First-principles data

- rhombohedral KNbO3: DFT (LDA) average volume per atom 12.5 Å³/atom [experimental value: KNbO3 (P4mm): volume 12.98 Å³/atom (diffraction)]
- C15 HfZn2: MACE-MPA-0 (machine-learned potential) E_form -0.22 eV per atom
- trigonal C1 Mo4 N5 Ta2 (space group P3m1): revPBE DOS within ~0.4 eV of E_F 0.391 states/eV per atom
- rhombohedral Al2 Ga1 In1 O6 (space group R3), -1.2% biaxial strain parallel to (0001): GW (G₀W₀@PBE) computed energy gap 5.18 eV
- HfZrN2 (space group P-3m1), +1.5% uniaxial strain along [11-20], other dimensions held: DFT (LDA) computed energy gap 0.00 eV
- monoclinic Fe1 Ni1 (space group Cm), -1% biaxial strain parallel to (001): MEAM (force field) strain-induced change in total energy 1.762 meV per atom, direction-averaged in-plane stress σ_ip (positive for tension) -2.469 GPa
- linnaeite (Co3S4), +2.25% biaxial strain parallel to (001): DFT-r2SCAN computed energy gap 0.00 eV
- VNbCP (space group R3m): DFT (LDA) average volume per atom 12.1 Å³/atom
- rhombohedral Mg1 N2 Si1 (space group R3m), +3% biaxial strain parallel to (0001): HSE06@PBE computed energy gap 2.46 eV [experimental value: unstrained Mg1 N2 Si1 (Pna21): band gap 5.6 eV (X-ray emission and absorption)]
- FeB-type TiSi (space group Pnma), +1.6% uniaxial strain along [010], other dimensions held: DFT-PBEsol DOS within ~0.2 eV of E_F 0.300 states/eV per atom, strain-induced change in total energy 2.537 meV per atom, σ_uniaxial (tensile > 0) 4.369 GPa
- trigonal As1 Hg2 Mg1 P1 (space group P3m1): DFT-PBEsol lowest zone-centre optic mode frequency (negative when imaginary) 32.56 cm-1
- tetragonal Al7 As6 Sb1 (space group I-4m2): DFT (LDA) (remark: doubtful) orientationally averaged effective hole mass (harmonic average) 0.274 m_e